DFT results

Formula & Symmetry & Case & Method & Remark & Result & measured \\
\hline
Li$_{2}$Se$_{2}$V & Fmm2 & +2% biaxial strain in the (001) plane & DFT (PBEsol) & - & first-shell V bond distance (max.) 2.516 angstrom; strain component in the direction normal to (001) -1.630 % & - \\
Ni3Ag3Sn2 & R3m & - & DFT (PBE) & - & N(E) within ~0.2 eV of E$_{F}$ 0.551 states/eV per atom & - \\
Hf$_{4}$MoSi$_{6}$Ta$_{5}$ & P3 & - & DFT (PBEsol) & - & mean atomic volume 16 Å³/atom & - \\
BiLiO$_{12}$V$_{4}$ & P$\bar{1}$ & - & LAK & - & formation energy per atom -2.4 eV per atom & - \\
stishovite (O$_{2}$Si) & - & - & r2SCAN meta-GGA & - & mean atomic volume 8 Å³/atom & volume = 7.77 Å³/atom (diffraction) \\
O$_{3}$RuSr & Imma & - & DFT (PBE) & - & mean atomic volume 12 Å³/atom & O3RuSr (Pnma): volume = 12.08 Å³/atom (diffraction) \\
PbSnO3 & Pm-3m & on the lattice of PbTiO3 & r2SCAN meta-GGA & - & calculated minimum direct band gap 3.509 eV & unstrained PbSnO3 (Fd-3m): band gap = 2.8 eV (powder, UV-vis diffuse reflectance) \\
Se$_{2}$Sn & Ibam & - & GW (G0W0@PBE) & - & calculated band-gap energy 1.9 eV & Se2Sn (P-3m1): band gap = 1.0 eV \\
AsIn$_{3}$P$_{2}$ & Imm2 & - & r2SCAN meta-GGA & without LO-TO splitting & highest phonon wavenumber at q = 0 (without LO–TO splitting) 326 cm⁻¹ & - \\
CNH6F & - & sheet & r2SCAN meta-GGA & - & a-axis length 4.463 angstrom; vertical distance between the top and bottom atoms 2.188 angstrom & - \\
GaP$_{3}$Sc$_{2}$ & P$\bar{6}$m2 & - & WC & doubtful: it includes the strain energy of another functional's geometry & formation energy per atom -0.9 eV per atom & - \\
AlCsSeTe & Fmmm & +3% uniaxial strain along [010] & PBE0@PBE & - & calculated band-gap energy 3.7 eV & - \\